tin monoxide in No. 31 by rVV10 → volume 19.7 Å³ per atom [experiment: SnO (P4/nmm): volume 17.48 Å³/atom (diffraction)]
In<sub>4</sub>AlPAs<sub>4</sub> in No. 44, uniaxial [100] strain of +2% by GGA-PBEsol → lowest optical phonon at the zone centre (negative if imaginary) 44.45 cm⁻¹